{"formula": "Ga4As3F3", "sg": "C2", "xc": "PET-MAD-S 1.6 (machine-learned potential)", "remark": "without LO-TO splitting", "highest-frequency Γ mode without LO–TO splitting [cm⁻¹]": 465}
{"formula": "Ta3Mo", "sg": "P4/mmm, #123", "case": "(001) biaxial strain, ε = -2.25%", "xc": "PBEsol", "N(E) within ~0.2 eV of EF [states/eV per atom]": 1.052}
{"formula": "Sb4Se3Te3", "sg": "P-1, #2", "xc": "PBE+D3(BJ)", "remark": "doubtful: it relaxed to a cell whose proportions differ from the given one's by over 8%", "bulk modulus [GPa]": 39}
{"formula": "Ge2S3Se", "case": "2D form", "xc": "PBEsol", "remark": "doubtful", "ionization energy [eV]": 5.79}
{"formula": "Co5Ge2Si3", "sg": "P4/mmm, #123", "xc": "PBE", "N(E) within ~0.2 eV of EF [states/eV per atom]": 0.506, "DOS spin polarization near EF [%]": -24.98, "maximum local spin moment [μ_B]": 0.705}
{"formula": "HgSiN2", "sg": "P-6m2, #187", "xc": "LDA", "calculated energy gap [eV]": 0.00}
{"formula": "PbSn4Te5", "sg": "I4/mmm", "xc": "PBEsol", "cell volume per atom [Å^3/atom]": 31.6}
{"formula": "NiRu", "sg": "Pmm2", "case": "on the lattice of NiFe", "xc": "PBEsol", "mean nearest-neighbor separation [Å]": 2.460, "average nearest-neighbor distance at the 12-coordinate Ru site [Å]": 2.499}
{"formula": "rock-salt InN", "case": "+1.6% [001] uniaxial strain, lateral dimensions fixed", "xc": "MACE-MPA-0 (machine-learned potential)", "remark": "without LO-TO splitting", "highest-frequency Γ mode without LO–TO splitting [cm⁻¹]": 213, "expt.": "InN (F-43m): highest zone-centre phonon = 457 cm⁻¹ (film, Raman scattering)"}
{"formula": "Fe2NiB3", "sg": "Cmcm, #63", "case": "(001) biaxial strain, ε = -3%", "xc": "PBE", "N(E) within ~0.4 eV of EF [states/eV per atom]": 0.502, "DOS spin polarization near EF [%]": -10.90, "maximum local spin moment [μ_B]": 0.501, "total energy per atom referenced to zero strain [meV per atom]": 18.20, "mean in-plane normal stress in the tension-positive convention [GPa]": -12.89}
{"formula": "BaPbSn2O6", "sg": "Amm2, #38", "case": "+3% biaxial (001) strain at constant perpendicular cell length", "xc": "SevenNet-l3i5 (machine-learned potential)", "total energy per atom referenced to zero strain [meV per atom]": 23.87, "mean in-plane normal stress in the tension-positive convention [GPa]": 8.184}
{"formula": "MnFePtNi5", "sg": "Immm", "xc": "PBEsol", "N(E) within ~0.4 eV of EF [states/eV per atom]": 0.851, "DOS spin polarization near EF [%]": -18.18, "maximum local spin moment [μ_B]": 3.285}
{"formula": "IrO2", "case": "sheet, +1% biaxial strain in its plane", "xc": "r2SCAN", "softest optical mode frequency at q = 0 (negative if unstable) [cm⁻¹]": 418.3}
{"formula": "MnB2", "sg": "P6/mmm", "case": "-0.8% biaxial strain in the (0001) plane", "xc": "PBEsol", "N(E) within ~0.4 eV of EF [states/eV per atom]": 0.265, "maximum local spin moment [μ_B]": 2.091, "total energy per atom referenced to zero strain [meV per atom]": 1.962, "mean in-plane normal stress in the tension-positive convention [GPa]": -5.101, "expt.": "unstrained MnB2 (P6/mmm): ordered moment = 2.6 μB (powder, for Mn, neutron diffraction)"}
{"formula": "TiSi", "sg": "Cmmm", "case": "+3% biaxial strain in the (100) plane", "xc": "r2SCAN", "remark": "doubtful", "total energy per atom referenced to zero strain [meV per atom]": 14.92}
{"formula": "Tl4MnF7", "sg": "I-4m2, #119", "xc": "PBE+U", "a [Å]": 7.675, "lattice constant c [Å]": 10.35}